Calculated properties

perovskite BaSnO3, (211)-oriented surface / the study of adsorption in HSE06+D4 (starting from r²SCAN's structures) / HSE06-D4 Ead of H: -0.727 eV
barium indium antimonide BaIn2Sb4 (Pnma) / r²SCAN+rVV10 / particle elongation (Gibbs–Wulff construction): 1.16 / flatness of the Wulff construction: 1.14 / Wulff area fraction of the main facet family: 26 % / mean surface energy of the equilibrium morphology: 0.56 J/m2 / energy of formation of a 5 nm nanocrystal: -0.353 eV/atom / sphericity of the equilibrium crystal shape: 0.928
Zr5S2 (C2/c) / r²SCAN+rVV10 / V/N: 19.5 Å3/atom
strontium tantalum oxide Sr4Ta3O10 (I4/mmm) / r²SCAN+rVV10 / magnetic moment per atom: 0.00 μB per atom
Mn4Fe2Ga3 intermetallic (P-3m1) / r²SCAN / V/N: 13.6 Å3/atom
Li3Ag7Sn2 (Fmmm) / r²SCAN / elastic shear modulus: 25 GPa / Young's modulus E: 68 GPa
MnNi2 intermetallic (P4/mmm), (113)-oriented surface / r²SCAN (remark: on (113), next to Mn and Ni) / CH4 dissociated-state energy with the fragments next to each other (r2SCAN meta-GGA): -0.06 eV
YPdZn intermetallic (Pnma) / r²SCAN / E_f: -0.77 eV/atom
potassium telluride KTe (P6_3/mmc) / r²SCAN / V/N: 41.7 Å3/atom; vs experimental value: KTe (P-62m): volume 43.66 Å³/atom (diffraction)
NdNiRu intermetallic (Imma), (123)-oriented surface / r²SCAN / WF: 3.16 eV
CsBrF (I4/mmm), (110)-oriented surface / r²SCAN+rVV10 / electron affinity (semilocal DFT): 2.89 eV / semilocal ionisation potential IP = E_vac − EV: 5.94 eV
neodymium cobalt silicide NdCoSi2 (Cmcm), (110)-oriented surface, spin-unpolarized / r²SCAN / surface energy: 1.54 J/m2
Fe3Ir13 intermetallic (Amm2) / r²SCAN / degree of current spin polarization (negative when minority-spin dominated): 0.00 % / minimum plasma energy ħω_p over all directions: 3.19 eV / free-carrier plasma frequency along the direction where it is highest: 3.33 eV / resistivity–mean free path product: 13.8 10⁻¹⁶ Ω m² / resistivity–mean free path product along the most favorable axis: 13.0 10⁻¹⁶ Ω m² / ρ × λ (worst-case axis): 14.9 10⁻¹⁶ Ω m²
Y2Pd3Ga4 intermetallic (Pbcn), (110)-oriented surface, slab: large / the study of adsorption in BEEF-vdW (on RPBE's structures) / BEEF-vdW ensemble uncertainty in the O adsorption energy: 0.39 eV / Bayesian error estimate for the CO adsorption energy (BEEF-vdW): 0.31 eV / Bayesian error estimate (BEEF-vdW) for the difference in oxygen and CO adsorption energies: 0.34 eV
zirconium niobium carbide ZrNb2C3 (P-3m1), (01-12)-oriented surface / r²SCAN / surface energy: 1.60 J/m2
lead zirconium oxide PbZr15O32 (P1) / PBE0 / theoretical density: 6.12 g/cc / E_hull (compound itself excluded from the hull): 10 meV atom⁻¹
OsSbSe (P2_1/c) / a search for surface states (r²SCAN) (remark: may differ on a face or cut of like energy) / computed band gap narrowing due to unoccupied surface states: 0.60 eV / computed energy by which filled surface states extend into the bandgap: 0.30 eV / computed energy range of the band gap covered by surface states: 0.90 eV
Na2Al2O(BO3)2 (P-31c) / HSE / computed band gap: 6.11 eV
calcium cadmium hafnium oxide Ca7CdHf12O32 (Cm) / HSE / computed band gap: 5.81 eV
Th5Pb3 (P63/mcm) / r²SCAN / surface energy γ of the lowest-energy face in its most stable termination: 0.96 J/m2 / electron work function for the energetically most favorable surface orientation and termination: 3.54 eV
Mg3HgS4 (P-43m) / DD-r²SCANH with spin-orbit coupling / computed band gap: 3.71 eV
MgNiGeO4 (Imma), (001)-oriented surface / r²SCAN+U / surface energy: 1.68 J/m2
MnVO4 (C2/c) / r²SCAN / maximum on-site magnetic moment: 3.22 μB / saturation magnetization: 0.00 T / energy of the lowest non-ferromagnetic order relative to the ferromagnetic state: -8 meV per magnetic atom
KNaPrNbO5 (P4/nmm) / HSE (remark: 4f levels left out) / computed smallest direct band-gap energy Eg,dir: 4.81 eV
Ba8MgZn7As8F8 (I-4m2) / r²SCANh / computed band gap: 1.34 eV
Lu6Ge4O17 (P2/c) / r²SCAN / elastic shear modulus: 51 GPa / Young's modulus E: 134 GPa
CrGeO2 (R-3m), (100)-oriented surface / r²SCAN / WF: 4.04 eV
Ta3GeN (Cmcm) / r²SCAN / bulk modulus B0: 249 GPa
titanium vanadium carbide TiVC2 (R-3m) / LDA / V/N: 9.1 Å3/atom
CdPo (F-43m) / r²SCAN+rVV10 / theoretical density: 7.08 g/cc / E_hull (compound itself excluded from the hull): -179 meV atom⁻¹ / cohesive energy (E_coh): 2.19 eV/atom; vs experimental value: density 7.2 g/cm³ (sphalerite)
tin tungsten oxide SnWO4 (Pnna) / G0W0 with spin-orbit coupling / computed band gap: 2.52 eV; vs experimental value: band gap 1.7 eV (α, approximate)
Eu3HgO (Pm-3m), (221) surface / r²SCAN+rVV10 / surface energy: 0.90 J/m2